First-principles data

Q: What does DFT-PBEsol give for ZrSnSe4 (I-4)?
A: The ρ_calc is 4.833 g/cm3, the average distance from each atom to its closest neighbor is 2.537 Å, the lattice parameter a is 5.753 Å, the c-axis length is 10.92 Å and the mean Se-site bond distance (CN = 2) is 2.543 Å.

Q: What does DFT-PBEsol give for rhombohedral LaWP3 (lanthanum tungsten phosphide) (R-3c)?
A: The ρ_calc is 6.909 g/cm3, the average distance from each atom to its closest neighbor is 2.499 Å, the lattice parameter a is 6.920 Å, the c-axis length is 14.45 Å and the mean P-site bond distance (CN = 2) is 2.398 Å.

Task: estimate the DFT-PBE result for cubic Sc-Tl compound Sc3Tl (Pm-3m).
Answer: ρ_calc 6.032 g/cm3, average distance from each atom to its closest neighbor 3.208 Å, lattice parameter a 4.537 Å and mean Sc-site bond distance (CN = 12) 3.208 Å

Task: estimate the rev-vdW-DF2 result for rhombohedral germanium telluride.
Answer: ρ_calc 6.043 g/cm3, average distance from each atom to its closest neighbor 2.843 Å, lattice parameter a 4.205 Å, c-axis length 10.78 Å and shortest Ge–X distance (X any atom) 2.843 Å
Experiment gives it a density of 6.29 g/cm³ (rhombohedral, low-temperature, x-ray density) and a = 4.16, c = 10.677 Å (powder XRD).

Task: estimate the DFT-PBE result for rhombohedral copper antimony diselenide (R3m).
Answer: ρ_calc 5.370 g/cm3, average distance from each atom to its closest neighbor 2.524 Å and mean Sb-site bond distance (CN = 4) 2.850 Å

Task: estimate the DFT-PBEsol result for hexagonal Ti-Zn compound TiZn (P-6m2).
Answer: ρ_calc 6.268 g/cm3, average distance from each atom to its closest neighbor 2.703 Å, lattice parameter a 2.703 Å, c-axis length 4.741 Å and shortest Zn–X distance (X any atom) 2.703 Å

Q: What does DFT-r2SCAN give for trigonal ordered In0.5Ga0.5N (P3m1)?
A: The ρ_calc is 6.561 g/cm3, the average distance from each atom to its closest neighbor is 1.994 Å, the lattice parameter a is 3.359 Å, the c-axis length is 5.505 Å and the mean N-site bond distance (CN = 4) is 2.062 Å.

Q: What does DFT-PBEsol give for monoclinic CdHg2S3 (cadmium mercury sulfide) (Cm)?
A: The ρ_calc is 6.676 g/cm3, the average distance from each atom to its closest neighbor is 2.534 Å, the lattice parameter a is 7.190 Å, the cell parameter along the b axis is 12.45 Å, the c-axis length is 7.187 Å and the conventional unit-cell parameter β is 109.5 degrees.

Q: What does DFT-PBEsol give for L21 TaRu2Al?
A: The ρ_calc is 11.86 g/cm3, the average distance from each atom to its closest neighbor is 2.652 Å, the lattice parameter a is 6.125 Å and the mean Ta-site bond distance (CN = 8) is 2.652 Å.
As measured, TaRu2Al (Fm-3m) has a = 6.13 Å (powder X-ray diffraction).

Task: estimate the DFT-PBEsol result for orthorhombic ordered GaTe0.25Se0.25S0.5 (Fmm2).
Answer: ρ_calc 5.043 g/cm3, average distance from each atom to its closest neighbor 2.549 Å, lattice parameter a 6.197 Å, cell parameter along the b axis 10.70 Å, c-axis length 10.91 Å and mean distance between the Ga site and its first-shell neighbors 2.980 Å

Q: What does DFT-PBEsol give for rhombohedral chromium(III) telluride (R-3)?
A: The ρ_calc is 7.089 g/cm3, the average distance from each atom to its closest neighbor is 2.679 Å, the lattice parameter a is 6.714 Å, the c-axis length is 17.53 Å and the mean Te-site bond distance (CN = 4) is 2.688 Å.
When Cr2Te3 (P-31c) is measured, the density is 7 g/cm³.

Task: estimate the DFT-PBE result for LiNbO3-type lithium tantalate (starting from the monoclinic Cc structure).
Answer: ρ_calc 7.225 g/cm3, average distance from each atom to its closest neighbor 1.956 Å, lattice parameter a 5.193 Å, c-axis length 13.93 Å and shortest Ta–X distance (X any atom) 1.929 Å
In experiments on it, the density is 7.454 g/cm³ (R3c) and a = 5.143 Å (298 K).

Q: What does DFT-r2SCAN give for monoclinic TiTaMoSi6 (titanium tantalum molybdenum silicide) (P2)?
A: The ρ_calc is 6.542 g/cm3, the average distance from each atom to its closest neighbor is 2.533 Å, the lattice parameter a is 4.705 Å, the cell parameter along the b axis is 6.500 Å, the c-axis length is 4.716 Å and the conventional unit-cell parameter β is 119.8 degrees.

Q: What does DFT-PBE give for MgHfO3 (Cmce)?
A: The ρ_calc is 6.723 g/cm3, the average distance from each atom to its closest neighbor is 2.079 Å, the lattice parameter a is 10.27 Å, the cell parameter along the b axis is 9.339 Å, the c-axis length is 5.169 Å and the mean Hf-site bond distance (CN = 4) is 2.095 Å.

Q: What does DFT-PBE give for monoclinic YScSi2O7 (C2)?
A: The ρ_calc is 3.662 g/cm3, the average distance from each atom to its closest neighbor is 1.739 Å, the lattice parameter a is 6.748 Å, the cell parameter along the b axis is 8.768 Å, the c-axis length is 4.731 Å and the conventional unit-cell parameter β is 101.9 degrees.

Q: What does DFT-r2SCAN give for TiZr2NbSi8 (Pmm2)?
A: The ρ_calc is 4.854 g/cm3, the average distance from each atom to its closest neighbor is 2.538 Å, the lattice parameter a is 3.605 Å, the cell parameter along the b axis is 3.628 Å, the c-axis length is 14.33 Å and the mean Zr-site bond distance (CN = 10) is 2.794 Å.